Simulation summary

We ran r2SCAN+U on orthorhombic perovskite sodium manganese trifluoride and found that its ρ_calc is 3.55 g/cm^3. In the lab, it shows a density of 3.508 g/cm³ (X-ray density).
We ran r²SCAN on orthorhombic PtLa4SrSi4 (space group Cmcm, #63) and found that its mean atomic volume is 26 Å3/atom.
When cubic OsReTa2 (space group Fm-3m, #225) is calculated with GGA-PBE, the compression modulus is 286 GPa.
We ran r2SCANh on orthorhombic strontium indate (SrIn2O4) (space group Pnma, #62) and found that its mean atomic volume is 13 Å3/atom. When it is measured, the volume is 13.10 Å³/atom (diffraction).
We ran r2SCAN+U on rhombohedral MnCdO2 (space group R-3m, #166) and found that its mean atomic volume is 12 Å3/atom.
When SrAcMnFeO6 (space group F-43m) is calculated with r²SCAN (remark: the magnetic order is undecided), the largest local moment is 3.78 μ_B, the magnetization is 0.79 T and the lowest energy among non-FM spin configurations, referenced to FM is 1 meV per magnetic atom.
We ran G0W0@r2SCAN (with r2SCAN's spin-orbit coupling added) on cubic YCsFr2Br6 (space group Fm-3m, #225) and found that its calculated lowest direct G₀W₀ quasiparticle gap including SOC is 6.61 eV and its smallest vertical gap minus band gap by single-shot GW including spin-orbit effects is 0.00 eV.
When tetragonal Bi2PbO4Br2 (space group I4/mmm, #139) is calculated with r2SCAN+rVV10, the magnetization M is 0.0 μ_B/atom.
When BiGeOsO6 (space group P312) is calculated with r²SCAN, the ρ_calc is 8.38 g/cm^3, the formation energy ΔEcp relative to the most competing phases is 16 meV atom⁻¹ and the E_coh is 4.89 eV atom⁻¹.
When monoclinic Te2Se (space group C2, #5) is calculated with HSE, the calculated bandgap is 0.9 eV.
When cubic ZnAuTa (space group F-43m, #216) is calculated with r²SCAN, the ρ_calc is 13.17 g/cm^3, the formation energy ΔEcp relative to the most competing phases is 287 meV atom⁻¹ and the E_coh is 4.19 eV atom⁻¹.
We ran r2SCAN+U+rVV10 on monoclinic CrKCl3 (space group Cc, #9) and found that its ρ_calc is 2.66 g/cm^3 and its formation energy ΔEcp relative to the most competing phases is 11 meV atom⁻¹.
We ran r²SCAN on trigonal Re2MgBa3O9 (space group P-3m1, #164) and found that its mean atomic volume is 13 Å3/atom.
We ran HSEsol on trigonal Sc2CuAgS4 (space group P3m1, #156) and found that its mean atomic volume is 19 Å3/atom.
When triclinic PbAsF7 (space group P-1, #2) is calculated with r2SCAN+rVV10, the magnetization M is 0.0 μ_B/atom.
We ran GGA-PBE on orthorhombic manganese(III) oxychloride (MnOCl) (space group Pmmn, #59) and found that its ρ_calc is 3.17 g/cm^3, its formation energy ΔEcp relative to the most competing phases is 49 meV atom⁻¹, its E_coh is 4.17 eV atom⁻¹ and its D(EF) is 0.36 per eV per atom.
When Cs2PtAs4 (space group P42/mmc) is calculated with r²SCAN, the ρ_calc is 5.20 g/cm^3, the E_coh is 3.01 eV atom⁻¹ and the D(EF) is 0.345 per eV per atom.
We ran GGA-PBE on hexagonal Ag2EuLi3 (space group P6/mmm, #191) and found that its magnetization M is 1.2 μ_B/atom.
We ran r²SCAN on tetragonal AlZr4As (space group P4/mcc, #124) and found that its mean atomic volume is 20 Å3/atom.
We ran r²SCAN on trigonal Pt2Mg2SmSb3 (space group P3m1, #156) and found that its ρ_calc is 8.41 g/cm^3, its formation energy ΔEcp relative to the most competing phases is 34 meV atom⁻¹ and its D(EF) is 0.31 per eV per atom.
When cadmium thiogallate (CdGa2S4) is calculated with an optimally tuned hybrid (PBE-based), the tuned short-range exact-exchange mixing parameter is 29.0 % and the spatial spread of the Wannier orbital on which the hybrid functional is tuned is 2.45 Å².
We ran r2SCAN+rVV10 on tetragonal rubidium oxide (Rb2O) (space group I4_1/amd, #141) and found that its formation energy from the elements is -1.0 eV atom⁻¹. Experiment gives Rb2O (Fm-3m) a formation enthalpy of -339 kJ/mol, or -1.17 eV/atom (298 K).
We ran r2SCAN+U on rhombohedral cobalt hexafluorozirconate (space group R-3, #148) and found that its shear modulus μ is 21.1 GPa and its Young's modulus is 39 GPa.
When LuAgCdTe3 (space group R3m) is calculated with r2SCAN+rVV10, the magnetization M is 0.0 μ_B/atom.
When monoclinic VS2Br2 (space group C2/m, #12) is calculated with r2SCAN+rVV10, the ρ_calc is 3.86 g/cm^3 and the E_coh is 3.62 eV atom⁻¹.
When cubic PdAgO3 (space group Im-3, #204) is calculated with r²SCAN, the ρ_calc is 7.82 g/cm^3, the formation energy ΔEcp relative to the most competing phases is 80 meV atom⁻¹, the E_coh is 3.39 eV atom⁻¹ and the D(EF) is 0.42 per eV per atom.
We ran r2SCAN+U on monoclinic CuNiBO3F (space group Pc, #7) and found that its ρ_calc is 4.93 g/cm^3.
When monoclinic Zn2CsF5 (space group Cc, #9) (no spin) is calculated with GGA-PBE, the ρ_calc is 3.98 g/cm^3 and the E_coh is 3.50 eV atom⁻¹.
When AgPt3O6 (space group Cmmm) is calculated with r²SCAN, the ρ_calc is 11.21 g/cm^3, the formation energy ΔEcp relative to the most competing phases is -17 meV atom⁻¹, the E_coh is 4.28 eV atom⁻¹ and the D(EF) is 0.24 per eV per atom.
When orthorhombic PdNi5Ti2 (space group Cmcm, #63) is calculated with GGA-PBE, the mean atomic volume is 12 Å3/atom.
When Pt8Si3 (space group Cmmm) is calculated with r²SCAN, the calculated bandgap is 0.0 eV.
We ran r2SCAN+U on CaFe2O4 (space group Fd-3m) and found that its largest local moment is 4.02 μ_B, its magnetization is 0.00 T and its lowest energy among non-FM spin configurations, referenced to FM is -16.6 meV per magnetic atom. Experimentally, CaFe2O4 (Pnma) has an ordered moment of 4 μB (for Fe, 4.2 K).